Calculated properties

| Crystal | Space group | Theory | Result | lab value |
|---|---|---|---|---|
| Ga5 Gd3 O12 | Ia3̄d | PBEsol | longitudinal sound speed 6.20 km s⁻¹; shear sound velocity 3.36 km s⁻¹; Debye temp. 490 K | longitudinal speed of sound 6.4 km/s (garnet, single crystal, 293 K, Hill average of single-crystal constants, adiabatic, ultrasonic pulse), transverse speed of sound 3.529 km/s (garnet, single crystal, 298 K, Hill average of single-crystal constants, adiabatic, ultrasonic pulse), Debye temperature 520 K |
| cubic NbC | - | r²SCAN | longitudinal sound speed 8.79 km s⁻¹ | - |
| zinc-blende InSb | - | vdW-DF2 | longitudinal sound speed 3.15 km s⁻¹; shear sound velocity 1.78 km s⁻¹; Debye temp. 171 K | longitudinal speed of sound 3.59 km/s (293 K), transverse speed of sound 1.91 km/s (293 K), Debye temperature 200 K (zincblende, 0 K) |
| alpha-Al | - | revPBE | longitudinal sound speed 6.57 km s⁻¹; shear sound velocity 3.31 km s⁻¹; Debye temp. 432 K | longitudinal speed of sound 6.42 km/s (298 K), transverse speed of sound 3.04 km/s (approximate), Debye temperature 428 K (referred to 0 K) |
| Gd1 Rh2 Si2 | I4/mmm | r2SCAN+D3 | longitudinal sound speed 5.99 km s⁻¹; shear sound velocity 3.48 km s⁻¹; Debye temp. 453 K | - |
| ε-FeSi | P213 | vdW-DF-cx | longitudinal sound speed 8.16 km s⁻¹; shear sound velocity 4.81 km s⁻¹; Debye temp. 718 K | Debye temperature 680 K (B20, from elastic constants) |
| gupeiite (Fe₃Si) | - | PBE | longitudinal sound speed 6.89 km s⁻¹; shear sound velocity 3.64 km s⁻¹; Debye temp. 536 K | Debye temperature 501 K (from elastic constants at 0 K) |
| Heusler LiPd2Ge | Fm-3m | SCAN | longitudinal sound speed 4.51 km s⁻¹; shear sound velocity 1.88 km s⁻¹; Debye temp. 246 K | Debye temperature 244 K (from the heat capacity's T³ term, on a polycrystal) |
| Lu1 Ni1 Si3 | Cmmm | r2SCAN+D4 | longitudinal sound speed 6.22 km s⁻¹; shear sound velocity 3.74 km s⁻¹; Debye temp. 492 K | - |
| rhombohedral Bi₂Te₃ | - | r2SCAN+rVV10 | longitudinal sound speed 2.66 km s⁻¹; shear sound velocity 1.55 km s⁻¹; Debye temp. 151 K | longitudinal speed of sound 2600 m/s (bulk reference value), transverse speed of sound 1.55 km/s (polycrystal, 300 K, resonant ultrasound), Debye temperature 155 K (rhombohedral) |
| PrNi5 | P6/mmm | BLYP | longitudinal sound speed 4.86 km s⁻¹; shear sound velocity 2.49 km s⁻¹; Debye temp. 335 K | Debye temperature 230 K (hexagonal) |
| YAB (YAl3(BO3)4) | R32 | optB86b-vdW | longitudinal sound speed 9.00 km s⁻¹; shear sound velocity 4.62 km s⁻¹; Debye temp. 725 K | Debye temperature 820 K (calorimetric, approximate value, from 1.5-25 K data, specific heat) |